| Crystal | Space group | measured | Method | Result |
|---|---|---|---|---|
| tetragonal zinc manganese oxide (ZnMn2O4) | I41/amd | volume 10.80 Å³/atom (diffraction) | r²SCAN+U | average volume per atom 10.8 Å^3/atom |
| Hg5TeSe4 | P3m1 | - | r²SCAN+rVV10 | average volume per atom 30.1 Å^3/atom |
| Sc3Si5 | P-62m | - | r²SCAN+rVV10 | calculated VBM–CBM gap 0.00 eV |
| hexagonal Co7Y2B3 | P6/mmm | - | r2SCAN meta-GGA | formation enthalpy -0.31 eV per atom |